DFT results

At the DFT-PBE level, Ba4O12TaZr3 (space group Im-3m, cubic) shows a formation energy of -3.2 eV per atom. According to LDA (VWN), Ge3Ti3V2 (space group P6_3/mcm, hexagonal) (under uniaxial strain of -1.6% in the [0001] direction) has a calculated band gap of 0.0 eV. According to DFT-PBEsol, Si2TaTi3Zn2 (space group Cmme, orthorhombic) has a formation energy of -0.4 eV per atom. According to PBE+D3(BJ), HfZrS2Se2 (space group Pm) (+2.4% uniaxial strain along [010]) has a lowest optical phonon at the zone centre (negative if imaginary) of 64.70 cm⁻¹. According to HSEsol, a sheet of F8SnTi (in-plane εxx = εyy = -1%) has an electron affinity of 6.4 eV. At the DFT-PBE level, Hf2O8TaTi (space group Pmmm, orthorhombic) (remark: doubtful: it includes the strain energy of another functional's geometry) shows a formation energy of -3.2 eV per atom. At the SevenNet-l3i5 (machine-learned potential) level, HfO2 (space group Pca2_1, orthorhombic) shows an energy relative to the P21/c structure of 27.07 meV/atom. According to r2SCAN+D3(BJ), Nb2SSe2Te (space group P3m1, trigonal) (P3m1-ordered, unlike-pair fraction 31%) has a lattice constant a of 3.481 Å, a lattice constant c of 12.92 Å, a density of 6.168 g/cm³ and a mean distance to the nearest neighbour of 2.587 Å. According to HSE03, a sheet of ordered CdSe0.5Te0.5 (remark: doubtful: this k-mesh is coarse for a metal) has a work function of 5.0 eV. At the DFT-PBE level, Ir2La (space group Fd-3m, cubic) (-4.5% biaxial strain parallel to (001)) shows a calculated band gap of 0.0 eV. In experiments on unstrained Ir2La (Fd-3m), the band gap is 0 eV (a metal, no gap). According to vdW-DF-cx, ordered MoS0.75Te1.25 (space group Pm, monoclinic) (-1.5% biaxial strain parallel to (001)) has a calculated band gap of 0.0 eV. According to DFT-PBEsol, InTe-II has a volume of 29 Å³ per atom. Experiment gives it a volume of 29.22 Å³/atom (diffraction). At the DFT-PBE level, GeO4Zr (space group P4/nbm, tetragonal) shows a density of 5.951 g/cm³, a mean distance to the nearest neighbour of 1.877 Å, a lattice constant a of 5.176 Å, a lattice constant c of 4.746 Å and a mean distance from the Ge site to its 4 nearest neighbours of 1.808 Å. At the rSCAN level, La2MnO6V (space group P4/mmm, tetragonal) (remark: doubtful: it includes the strain energy of another functional's geometry) shows a formation energy of -3.1 eV per atom. At the GFN1-xTB (tight binding) level, ordered Sn0.8Si0.2 (space group R-3m, rhombohedral) shows a volume of 31 Å³ per atom. At the DFT (r2SCAN) level, a sheet of BrI7Pb2Sn2 (in-plane εxx = εyy = +2%) (remark: doubtful) shows an electron affinity of 4.0 eV. According to DFT-PBEsol, BrClI2In4 (space group Cm, monoclinic) has a calculated band gap of 0.9 eV. According to PET-MAD-S 1.6 (machine-learned potential), F6InY (space group P4/mmm, tetragonal) has a formation energy of -3.6 eV per atom. At the WC level, Ga2NP (space group P3m1, trigonal) (+2% biaxial strain parallel to (0001)) shows a calculated band gap of 0.0 eV. According to DFT-PBE, C2VW (space group P-6m2, hexagonal) has a density of states within about 0.2 eV of the Fermi level of 0.526 states/eV per atom, a mean Fermi velocity of 4.602 10⁵ m/s, a Drude plasma energy (mean over directions) of 5.479 eV, a Drude plasma energy (in the basal plane) of 4.204 eV, a Drude plasma energy (along c) of 7.397 eV and a resistivity times mean free path, ρλ (mean over directions) of 8.492 10⁻¹⁶ Ω m². According to DFT (LDA), O3SiZn ilmenite has a hole mass (harmonic mean over directions) of 2.093 m_e. At the PET-MAD-S 1.6 (machine-learned potential) level, Na2CaZnF6 (space group P4/mmm) (remark: without LO-TO splitting) shows a highest zone-center phonon of 561 cm⁻¹. According to DFT (r2SCAN), ordered In0.75Al0.25N (space group Pm, monoclinic) has a calculated smallest direct gap of 0.657 eV. At the DFT (r2SCAN) level, Ag2NiFeF7 (space group Imma) shows a largest spin moment on one atom of 4.260 μB. According to DFT-PBE, C3Sn2Ta3Ti2 (space group P3m1, trigonal) has a calculated band gap of 0.0 eV. According to EAM (force field), L12 PtFe3 (space group Pm-3m) has a shear modulus (Hill average) of 36.02 GPa, a Young's modulus (Hill average) of 100.5 GPa, an elastic constant C11 of 170.1 GPa, an elastic constant C12 of 153.4 GPa, an elastic constant C44 of 84.19 GPa and a Poisson's ratio (Hill average) of 0.395. According to DFT-PBE, O2Sn (space group P6_222, hexagonal) has a volume of 23 Å³ per atom. In the lab, O2Sn (P42/mnm) shows a volume of 11.91 Å³/atom (diffraction). At the DFT-PBE level, a sheet of ordered W0.5Mo0.5Se2 (in-plane εxx = εyy = -2%) shows an electron effective mass of 0.66 electron masses. According to DFT-PBEsol, Ba2O6SnTi (space group Fm-3m, cubic) (under uniaxial strain of -3% in the [110] direction) has a calculated band gap of 2.9 eV. According to PET-OMat-S (machine-learned potential), N6NbTa5 (space group Cm, monoclinic) has a lowest optical phonon at the zone centre (negative if imaginary) of 155.2 cm⁻¹. According to HSE06@PBE, spinel ZnIn2O4 (space group Fd-3m) (+2.4% uniaxial strain along [001], other dimensions held) has a calculated band gap of 2.5 eV. According to DFT-PBE, Hf3TiVN5 (space group Imm2) (+2% uniaxial strain along [010], other dimensions held) (remark: doubtful) has a density of states within about 0.2 eV of the Fermi level of 0.568 states/eV per atom, an energy relative to the unstrained cell of 6.898 meV/atom and a uniaxial stress, positive in tension of 9.917 GPa.